DFT results

monoclinic W₁₀O₂₉ [P2/m, no. 10]
functional: BEEF-vdW
volume: 14.3 Å³ per atom
experimental value: volume 13.67 Å³/atom (diffraction)

Na2Ti2Sb2O [I4/mmm]
functional: SCAN
volume: 20.2 Å³ per atom
experimental value: volume 20.40 Å³/atom (diffraction)

marcasite-type RuP₂
functional: r2SCAN+D3
lattice constant a: 5.099 Å
lattice constant b: 5.879 Å
lattice constant c: 2.878 Å
experimental value: a = 5.117, b = 5.891, c = 2.871 Å (diffraction, on the paper's own axes)

L21 Pd₂HfIn
functional: vdW-DF2
energy of formation: -0.55 eV per atom

lead hexaferrite (PbFe₁₂O₁₉)
functional: HSE06
volume: 10.8 Å³ per atom
experimental value: volume 10.44 Å³/atom (diffraction)

hexagonal Bi₃(TeO₆)(BO₃) [P6₃, no. 173], based on the r2SCAN crystal structure
functional: r2SCAN with independent particles and HSE06's gap, where absorption reaches 1 per μm
remark: by direct transitions alone, 0.14 eV above the indirect gap
theoretical optical gap: 4.16 eV

cubic Cs₂KMnF₆
functional: PBE+D3
energy of formation: -2.77 eV per atom

triclinic Fe₂B₂O₅ [P-1, no. 2]
functional: r2SCANh
theoretical least direct gap: 2.47 eV
experimental value: band gap 3.6 eV (absorption edge from diffuse reflectance)

pyrite-type OsS₂
functional: r2SCAN+D4
energy of formation: -0.54 eV per atom
experimental value: formation enthalpy -35 kcal/mol (298 K)

monoclinic CaCuP₂O₇ [P2₁/c, no. 14]
functional: BLYP
static permittivity: 9.3
experimental value: static permittivity 7.33 (ceramic, microwave frequency)

A15 V₃Ga [Pm-3n, no. 223]
functional: vdW-DF-cx
volume: 13.2 Å³ per atom

GdFeO3 [Pnma]
functional: PBE0
volume: 11.5 Å³ per atom
experimental value: volume 11.50 Å³/atom (diffraction)